{"compound": "kesterite Cu₂ZnGeSe₄", "measured": "a = 5.603, c = 11.045 Å (kesterite)", "method": "DFT (r2SCAN)", "lattice constant a [Å]": 5.599, "lattice constant c [Å]": 11.109}
{"compound": "RbAuCl4", "space_group": "C2/c", "measured": "b = 5.902 Å (crystal structure determination, on the paper's own axes)", "method": "vdW-DF3-opt2", "lattice constant a [Å]": 12.126, "lattice constant b [Å]": 5.750, "lattice constant c [Å]": 9.842, "cell angle β [degrees]": 101.10}
{"compound": "Ag2Nb(S2)(P2S6)", "space_group": "Pnma", "measured": "a = 12.219, b = 26.372, c = 6.752 Å (diffraction, on the paper's own axes)", "method": "r2SCAN+rVV10", "lattice constant a [Å]": 12.211, "lattice constant b [Å]": 26.507, "lattice constant c [Å]": 6.747}
{"compound": "SmNbO₄", "space_group": "No. 15", "measured": "b = 11.18 Å (powder XRD, on the paper's own axes)", "method": "r2SCAN+D3", "lattice constant a [Å]": 7.170, "lattice constant b [Å]": 11.150, "lattice constant c [Å]": 5.133, "cell angle β [degrees]": 131.49}
{"compound": "Hg2SO4", "space_group": "P2/c", "measured": "a = 6.28, b = 4.427, c = 8.367 Å (X-ray diffraction, on the paper's own axes)", "method": "r2SCANh", "lattice constant a [Å]": 6.306, "lattice constant b [Å]": 4.452, "lattice constant c [Å]": 8.389, "cell angle β [degrees]": 92.31}
{"compound": "Nd₂Te₃", "space_group": "No. 62", "measured": "a = 12.186, b = 4.387, c = 11.869 Å (153 K, diffraction, on the paper's own axes)", "method": "rVV10", "lattice constant a [Å]": 12.472, "lattice constant b [Å]": 4.468, "lattice constant c [Å]": 12.144}
{"compound": "1T-VSe₂", "space_group": "No. 164", "measured": "a = 3.353, c = 6.101 Å (CdI2 type)", "method": "r2SCANh", "lattice constant a [Å]": 3.443, "lattice constant c [Å]": 6.430}
{"compound": "FeB-type ThSi", "measured": "a = 7.88, b = 4.15, c = 5.89 Å (diffraction, on the paper's own axes)", "method": "DFT-PBEsol", "lattice constant a [Å]": 7.908, "lattice constant b [Å]": 4.085, "lattice constant c [Å]": 5.838}
{"compound": "SrCu₂O₂", "space_group": "No. 141", "measured": "a = 5.48 Å (single crystal, X-ray diffraction)", "method": "optB88-vdW", "lattice constant a [Å]": 5.486, "lattice constant c [Å]": 9.866}
{"compound": "B2 ScAl", "space_group": "Pm-3m", "measured": "a = 3.45 Å (CsCl type, 298 K)", "method": "DFT (r2SCAN)", "lattice constant a [Å]": 3.370}
{"compound": "La3Te4", "space_group": "I-43d", "measured": "a = 9.628 Å (diffraction)", "method": "BLYP", "lattice constant a [Å]": 9.946}
{"compound": "M'-type YTaO₄", "measured": "a = 5.109, c = 5.296 Å (powder, synchrotron X-ray diffraction, on the paper's own axes)", "method": "HSE06+D3", "lattice constant a [Å]": 5.081, "lattice constant b [Å]": 5.392, "lattice constant c [Å]": 5.262, "cell angle β [degrees]": 96.54}
{"compound": "3R-CuGaO₂", "measured": "a = 2.977, c = 17.171 Å (delafossite)", "method": "SCAN", "lattice constant a [Å]": 2.969, "lattice constant c [Å]": 17.119}
{"compound": "monoclinic Li₂ZrO₃", "space_group": "No. 15", "measured": "a = 5.422, b = 9.022, c = 5.419 Å (neutron powder diffraction, on the paper's own axes)", "method": "LAK", "lattice constant a [Å]": 5.467, "lattice constant b [Å]": 9.072, "lattice constant c [Å]": 5.476, "cell angle β [degrees]": 113.02}
{"compound": "Th2S3", "space_group": "Pnma", "measured": "a = 10.99, b = 3.96, c = 10.85 Å (diffraction, on the paper's own axes)", "method": "AM05", "lattice constant a [Å]": 10.779, "lattice constant b [Å]": 3.896, "lattice constant c [Å]": 10.677}
{"compound": "Pd(IO₃)₂", "space_group": "No. 61", "measured": "a = 5.839, b = 6.037, c = 15.071 Å (293 K, diffraction, on the paper's own axes)", "method": "HSE06+D3", "lattice constant a [Å]": 5.750, "lattice constant b [Å]": 5.978, "lattice constant c [Å]": 15.048}
{"compound": "KV₂O₄(IO₃)₃", "space_group": "No. 46", "measured": "a = 14.136, b = 10.201, c = 8.064 Å (293 K, diffraction, on the paper's own axes)", "method": "DFT-PBEsol", "lattice constant a [Å]": 13.777, "lattice constant b [Å]": 10.190, "lattice constant c [Å]": 7.870}
{"compound": "1:2 ordered perovskite Ba₃MgNb₂O₉", "measured": "a = 5.776, c = 7.089 Å (perovskite, ceramic)", "method": "DFT-PBE", "lattice constant a [Å]": 5.824, "lattice constant c [Å]": 7.147}
{"compound": "Tl₂Hg₃S₄", "space_group": "No. 15", "method": "DFT (r2SCAN)", "lattice constant a [Å]": 11.794, "lattice constant b [Å]": 6.751, "lattice constant c [Å]": 13.316, "cell angle β [degrees]": 114.00}
{"compound": "Cr₅Ge₃", "space_group": "No. 140", "measured": "a = 9.413, c = 4.78 Å (Cr5Si3 type)", "method": "optB86b-vdW", "lattice constant a [Å]": 9.276, "lattice constant c [Å]": 4.684}
{"compound": "HoAu₂", "space_group": "No. 139", "measured": "a = 3.676, c = 8.934 Å (CaC2 type)", "method": "HSEsol", "lattice constant a [Å]": 3.659, "lattice constant c [Å]": 8.888}
{"compound": "TeCl₄", "space_group": "No. 15", "method": "DFT (r2SCAN)", "lattice constant a [Å]": 17.297, "lattice constant b [Å]": 10.714, "lattice constant c [Å]": 15.487, "cell angle β [degrees]": 116.74}
{"compound": "K2Mo3O10", "space_group": "C2/c", "method": "r2SCAN+D4", "lattice constant a [Å]": 13.949, "lattice constant b [Å]": 7.854, "lattice constant c [Å]": 8.846, "cell angle β [degrees]": 99.23}
{"compound": "AuCu3-type UAl₃", "measured": "a = 4.278 Å (L12, X-ray diffraction)", "method": "HSE06+D3", "lattice constant a [Å]": 4.215}
{"compound": "Tl₃VS₄", "space_group": "No. 217", "measured": "a = 7.497 Å (cubic)", "method": "DFT (r2SCAN)", "lattice constant a [Å]": 7.591}
{"compound": "fluorite-type LaH₂", "measured": "a = 5.663 Å (cubic, 0 K)", "method": "hybrid DFT (HSE06)", "lattice constant a [Å]": 5.647}
{"compound": "Tl₂CdSnSe₄", "space_group": "No. 121", "measured": "a = 8.049, c = 6.857 Å (polycrystal, powder X-ray diffraction)", "method": "revPBE+D3", "lattice constant a [Å]": 7.951, "lattice constant c [Å]": 6.866}
{"compound": "rocksalt SrO", "measured": "a = 5.14 Å", "method": "SCAN", "lattice constant a [Å]": 5.142}
{"compound": "BaMn₂Sb₂", "space_group": "No. 139", "measured": "a = 4.418, c = 14.4 Å (powder, Guinier X-ray diffraction)", "method": "r2SCAN+D3", "remark": "D3 may have made this false", "lattice constant a [Å]": 4.386, "lattice constant c [Å]": 14.247}
{"compound": "Rh₂Si", "space_group": "No. 62", "measured": "a = 5.41, b = 3.93, c = 7.38 Å (X-ray diffraction, on the paper's own axes)", "method": "LAK", "lattice constant a [Å]": 5.708, "lattice constant b [Å]": 3.938, "lattice constant c [Å]": 7.312}
{"compound": "B2 NiAl", "space_group": "Pm-3m", "measured": "a = 2.89 Å (β, cP2)", "method": "r2SCAN-L", "lattice constant a [Å]": 2.870}
{"compound": "D022 TaAl₃", "measured": "a = 3.84 Å (tI8)", "method": "vdW-DF3-opt2", "lattice constant a [Å]": 3.841, "lattice constant c [Å]": 8.533}